First-principles data

compound & symmetry & system & functional & remark & result & measured \\
\hline
K$_{4}$O$_{12}$Si$_{3}$Sn$_{2}$ & R$\bar{3}$c, no. 167 & - & evGW0 & - & calculated energy gap 6.51 eV & - \\
Ba3CaCr4(PO4)8 & C2 & - & r2SCAN+U & the magnetic order is undecided & highest magnetic moment on any atom 1.80 Bohr magnetons; saturation magnetisation μ_0M_s 0.15 T; energy of the lowest non-ferromagnetic order relative to the ferromagnetic state 0.0 meV per magnetic atom & - \\
B$_{11}$Ta$_{8}$ & Cmcm, no. 63 & - & DFT (r2SCAN) & - & net spin moment 0.00 μB/atom & - \\
As$_{2}$CaCuO$_{7}$ & P2$_{1}$/c, no. 14 & - & DFT (r2SCAN) & - & shear modulus G 34 GPa; modulus of elasticity in tension 85 GPa & - \\
Cu8InGa7O16 & C2/m & (010) surface & DFT (r2SCAN) & - & γ$_{surf}$ 1.01 J m-2 & - \\
AlHf$_{4}$N$_{3}$ & P6$_{3}$/mmc, no. 194 & - & DFT-PBEsol & - & bulk modulus B$_{0}$ 206 GPa & - \\
ordered Hf$_{2}$In$_{2.5}$Al$_{0.5}$ & P4/m, no. 83 & - & r2SCAN+rVV10 & - & bulk modulus B$_{0}$ 106 GPa & - \\
Ag$_{2}$S$_{4}$SnSr (001) & I222, no. 23 & - & DFT (r2SCAN) & - & γ$_{surf}$ 0.33 J m-2 & - \\
As$_{2}$ScTi$_{3}$ & I4mm, no. 107 & - & DFT (r2SCAN) & - & elongation of the equilibrium crystal habit 1; flatness of the equilibrium crystal shape 1.06; average surface energy γ$_{avg}$ of the Wulff particle 1.49 J m-2; E$_{form}$ (5 nm NP) -0.813 eV per atom; degree of sphericity of the equilibrium crystal habit 0.93 & - \\
GaNb$_{6}$Sn & Pm$\bar{3}$, no. 200 & - & DFT (r2SCAN) & - & ρ$_{calc}$ 8.63 g/cm³; E$_{hull}$ (compound itself excluded from the hull) 38 meV/atom; cohesive energy per atom 5.80 eV per atom; D(E$_{F}$) 1.16 per eV per atom & - \\
wurtz-kesterite CZTS & - & - & r2SCAN+rVV10 & - & E$_{form}$ -0.57 eV per atom & Cu2ZnSnS4 (I-4): formation enthalpy = -468 kJ/mol (at 298 K, by reaction calorimetry from simple sulphides) \\
La6BiS4 & Cmcm & (130) surface & r2SCAN+rVV10 & - & γ$_{surf}$ 0.83 J m-2 & - \\